{"compound": "Ba2CdAs2", "space_group": "No. 36", "system": "temperature: 300", "method": "Boltzmann equation in PET-MAD, on a structure that the potential relaxed and DFT didn't", "mean lattice thermal conductivity at 300 K by the Boltzmann equation in a learned potential [W/(m K)]": 1.16, "lattice thermal conductivity in its best direction at 300 K by the Boltzmann equation in a learned potential [W/(m K)]": 1.60, "lattice thermal conductivity in its worst direction at 300 K by the Boltzmann equation in a learned potential [W/(m K)]": 0.80, "ratio of the best direction's lattice thermal conductivity to the worst's at 300 K by the Boltzmann equation in a learned potential": 2.00, "mean lattice thermal conductivity with one isotope of each element at 300 K by the Boltzmann equation in a learned potential [W/(m K)]": 1.16, "mean width of the phonons, as a share of their frequency, at 300 K by the Boltzmann equation in a learned potential [%]": 2.70}
{"compound": "ScCo2Ga", "space_group": "Fm-3m", "method": "r2SCAN", "spin polarisation of the current, negative for the minority spin [%]": 0.00, "lowest plasma frequency of any direction [eV]": 3.51, "highest plasma frequency of any direction [eV]": 3.51, "resistivity times mean free path [10⁻¹⁶ Ω m²]": 17.3, "resistivity times mean free path, along the best axis [10⁻¹⁶ Ω m²]": 17.3, "resistivity times mean free path, along the worst axis [10⁻¹⁶ Ω m²]": 17.3}
{"compound": "In4As3Te", "space_group": "No. 121", "method": "r2SCAN+rVV10", "magnetic moment [μB/atom]": 0.00}
{"compound": "CaMgAl", "space_group": "No. 74", "system": "(110)-oriented surface", "method": "r2SCAN", "work function [eV]": 3.22}
{"compound": "Ti3Rh2In3", "space_group": "No. 189", "system": "(10-10)-oriented surface", "method": "r2SCAN", "work function [eV]": 4.27}
{"compound": "Lu2AuZn", "space_group": "No. 225", "system": "(110)-oriented surface", "method": "the study of adsorption in BEEF-vdW (on RPBE's structures)", "spread of the adsorption energy of H over BEEF-vdW's ensemble [eV]": 0.07, "spread of the adsorption energy of CO over BEEF-vdW's ensemble [eV]": 0.20, "spread of the adsorption energy of H less that of CO over BEEF-vdW's ensemble [eV]": 0.17}
{"compound": "Pt11ZnGe24", "space_group": "P2/m", "system": "dilute Zn solute", "method": "r2SCAN", "remark": "with the Zn on Ge", "heat of solution of the dopant [eV]": 0.49, "heat of solution of the dopant at saturation [eV]": 0.75, "change of volume by one atom of the dopant [Å³]": 0.9, "binding energy of the dopant with a vacancy [eV]": 0.58}
{"compound": "Na2Ca3Cl8", "space_group": "No. 166", "method": "a calculation of Ce³⁺'s light (PBEsol ΔSCF and a learned potential's force constants)", "width of each of Ce³⁺'s two emission bands at 300 K [meV]": 157}
{"compound": "InTe5", "space_group": "No. 8", "system": "(10-1)-oriented surface", "method": "r2SCAN+rVV10", "remark": "perhaps lowered by a distortion", "surface energy [J/m2]": 0.28}
{"compound": "Lu8AgGe3O20", "space_group": "P1", "method": "HSE06", "theoretical least direct gap [eV]": 2.05}
{"compound": "PtCdSi", "space_group": "Pnma", "system": "neutral Pt vacancy", "method": "r2SCAN", "change of the net moment by a vacancy [μB]": 0.00}
{"compound": "CuAsTe", "space_group": "No. 62", "method": "r2SCAN", "magnetic moment [μB/atom]": 0.00}
{"compound": "MnBe2Si", "space_group": "No. 119", "method": "r2SCAN", "mean energy of a set of vacancies [eV]": 1.84}
{"compound": "Zr2CSe MAX phase", "space_group": "P63/mmc", "method": "r2SCAN", "shear modulus [GPa]": 110, "Young's modulus [GPa]": 269}
{"compound": "YPd2Si", "space_group": "No. 62", "system": "(211)-oriented surface", "method": "r2SCAN", "surface energy [J/m2]": 1.43}
{"compound": "Nb5Mo5Si6", "space_group": "Cm", "system": "(010) surface", "method": "RPBE", "adsorption energy of CO by RPBE [eV]": -2.145}
{"compound": "RbNpO3", "space_group": "Pm-3m", "method": "r2SCAN", "formation energy [eV/atom]": -2.95}
{"compound": "Ca35PtN12Te18", "space_group": "No. 1", "method": "r2SCAN+rVV10", "magnetic moment [μB/atom]": 0.00}
{"compound": "Ti2SnO6", "space_group": "No. 162", "system": "(10-11)-oriented surface", "method": "r2SCAN+rVV10", "ionization potential [eV]": 7.67}
{"compound": "BaRh2B2", "space_group": "No. 139", "method": "r2SCANh", "theoretical band gap [eV]": 0.00}
{"compound": "PrNi5B2", "space_group": "No. 71", "system": "(103)-oriented surface", "method": "r2SCAN", "remark": "on (103), next to Ni and Pr", "energy of CH4's fragments side by side in r2SCAN [eV]": -0.29}
{"compound": "HfTiSe4", "space_group": "No. 10", "system": "(100)-oriented surface", "method": "r2SCAN+rVV10", "ionization potential [eV]": 5.59}
{"compound": "Cd3Se2S", "space_group": "No. 9", "system": "(010)-oriented surface", "method": "r2SCAN", "surface energy [J/m2]": 0.39}
{"compound": "norbergite-type Fe3BO6", "method": "r2SCAN+U", "theoretical band gap [eV]": 2.19}